Computed values

When K2CdTiO4 [I-4] (+2.25% shear strain between [001] and [110]) is calculated with HSE06 (remark: doubtful: it relaxed to a cell whose proportions differ from the given one's by over 8%), the theoretical E_gap is 4.51 eV.
We ran r2SCAN on Fe4Pt5Ni [P4/mmm] (1.5 GPa) and found that its mean atomic volume is 13.7 A^3/atom.
We ran MACE-MPA-0 (machine-learned potential) on TaCoNi [Cmcm] and found that its isotropic shear modulus μ (Hill approximation) is 88.90 GPa, its VRH Young's modulus is 238.2 GPa, its Hill-averaged Poisson ratio is 0.340, its longitudinal wave speed cL in a polycrystal is 5.393 km s⁻¹, its speed of sound (shear waves, polycrystal) is 2.656 km s⁻¹ and its elastic Debye temperature θD is 376.5 K.
We ran WC+SOC on hexagonal close-packed Ti and found that its mean density of states in a window of roughly ±0.2 eV centred on EF is 1.172 states/eV per atom and its Fermi velocity averaged over the Fermi surface is 2.444 10⁵ m/s.
When BaPb5 [P6/mmm] (at the lattice parameters of BaSn5) is calculated with r2SCAN (remark: without LO-TO splitting), the ω_max(Γ) is 113 cm-1.
When Ti3Ru2Al [P4/mmm] is calculated with PET-OMat-S (machine-learned potential), the mean atomic volume is 15.1 A^3/atom.
When KNaBi2Ti4O12 [Amm2] is calculated with DD-RSH-CAM, the theoretical Eg^dir is 4.966 eV.
We ran PET-OMat-S (machine-learned potential) on Cs2BaPb2Te4 [C2/m] (+3.6% shear, axes [001] and [010]) and found that its energy relative to the unstrained structure is 0.885 meV atom⁻¹ and its shear stress component is 0.169 GPa.
We ran PET-MAD-S 1.6 (machine-learned potential) on InGaAlAs3 [P3m1] (remark: without LO-TO splitting) and found that its ω_max(Γ) is 363 cm-1.
When InGa3B4Se8 [P3m1] is calculated with BEEF-vdW (remark: doubtful: it includes the strain energy of another functional's geometry), the formation energy from the elements is -0.09 eV atom⁻¹.
When Cs2Ca2PAs [Pmma] is calculated with PBEsol, the mean atomic volume is 34.7 A^3/atom.
When C2H5Cl [P2_1/c] (2 GPa) is calculated with rVV10, the lowest optical-branch frequency at the BZ center (negative for an imaginary mode) is 47.12 cm-1.
When Ga3BP2Sb2 [Cm] is calculated with SevenNet-l3i5 (machine-learned potential), the formation energy from the elements is -0.08 eV atom⁻¹.
We ran TM on Nb2RuIrO8 [Imm2] (under biaxial strain of +0.5% in the (001) plane) and found that its mean atomic volume is 11.4 A^3/atom.
When Nb5WMn4 [P4/mmm] is calculated with PET-OMat-S (machine-learned potential) (remark: without LO-TO splitting), the ω_max(Γ) is 284 cm-1.
When Sr4Al6O12S [I-43m] is calculated with r2SCAN, the Hill-averaged Poisson ratio is 0.337, the longitudinal wave speed cL in a polycrystal is 6.612 km s⁻¹, the speed of sound (shear waves, polycrystal) is 3.279 km s⁻¹ and the elastic Debye temperature θD is 423.1 K.
We ran optB86b-vdW on alpha-MnSO4 (under biaxial strain of -2.4% in the (001) plane) and found that its maximum local spin moment is 4.531 Bohr magnetons. In experiments on unstrained MnSO4 (orthorhombic, Cmcm), the ordered moment is 4.8 μB (for Mn, 4.2 K).
When Ba4PtSeI2 [P2/m] is calculated with r2SCAN, the formation energy from the elements is -1.72 eV atom⁻¹.
We ran LDA on Mn3B4 [Immm] (under biaxial strain of -2.4% in the (100) plane) and found that its theoretical E_gap is 0.00 eV. In experiments on unstrained Mn3B4 (Immm), the band gap is 0 eV (metallic, no gap).
We ran PBEsol on Ba2ReNiO6 [Fm-3m] and found that its net spin moment is 0.21 μB per atom. Experimentally, Ba2ReNiO6 (Fm-3m) has a saturation moment per atom of 0.1 μB.
When Pb2TaNbO7 [Amm2] is calculated with SevenNet-l3i5 (machine-learned potential), the formation energy from the elements is -2.18 eV atom⁻¹.
We ran PBEsol on Be3Mg3SeTe5 [P3m1] (remark: doubtful) and found that its me* is 0.22 m_e.
When Sr2Ag2PSb [P-6m2] (1 GPa) is calculated with PBEsol, the mean atomic volume is 24.6 A^3/atom.
When B2O3-II is calculated with LDA, the theoretical E_gap is 8.31 eV. When B2O3 (amorphous) is measured, the optical gap is 7.2 eV (UV absorption edge).